First-principles data

When Bi<sub>2</sub>PS in R-3m, rhombohedral is calculated with PET-MAD-S 1.6 (machine-learned potential) (remark: doubtful: it relaxed to a cell whose proportions differ from the given one's by over 8%), the volume is 25.2 Å³/atom.
We ran MACE-MPA-0 (machine-learned potential) on the zirconium tantalum niobium nitride ZrTaNb<sub>2</sub>N<sub>4</sub> in P3m1, trigonal and found that its volume is 11.1 Å³/atom.
When zinc-blende CdS in F-43m (+0.5% biaxial strain in the (110) plane) is calculated with Stillinger-Weber (force field), the volume is 25.0 Å³/atom. Measurements on unstrained CdS (F-43m) find a volume of 24.81 Å³/atom (diffraction).
We ran HISS on ordered W<sub>0.5</sub>Mo<sub>0.5</sub>SiC<sub>2</sub> in P3m1, trigonal (under uniaxial strain of +1% in the [0001] direction) and found that its volume is 11.3 Å³/atom.
When monoclinic BaBiO<sub>3</sub> in C2/m, monoclinic (-1% biaxial strain parallel to (001)) is calculated with DFT (PBEsol), the volume is 16.2 Å³/atom. In the lab, unstrained BaBiO3 (C2/m) shows a volume of 16.51 Å³/atom (diffraction).
We ran HSE06 hybrid DFT on the radium calcium bromide RaCaBr<sub>4</sub> in C2/m, monoclinic and found that its volume is 35.7 Å³/atom.
We ran r²SCAN+rVV10 on LaNi2B2C in I4/mmm and found that its volume is 11.5 Å³/atom.
When the magnesium nickel oxide Mg<sub>2</sub>NiO<sub>3</sub> in Immm, orthorhombic (under uniaxial strain of -1.5% in the [100] direction) is calculated with r²SCAN+rVV10, the volume is 9.0 Å³/atom.
We ran HSE06 hybrid DFT on Y<sub>2</sub>La<sub>2</sub>ON<sub>3</sub> in Pm, monoclinic and found that its volume is 16.0 Å³/atom.
When the tin lead silicide SnPbSi in Imm2, orthorhombic is calculated with r²SCAN+SOC, the volume is 31.3 Å³/atom.
We ran r2SCAN meta-GGA on MgTiRhIn intermetallic in F-43m, cubic and found that its volume is 16.6 Å³/atom.
We ran SOGGA on Na2Hf2O5 in C2/m and found that its volume is 16.2 Å³/atom.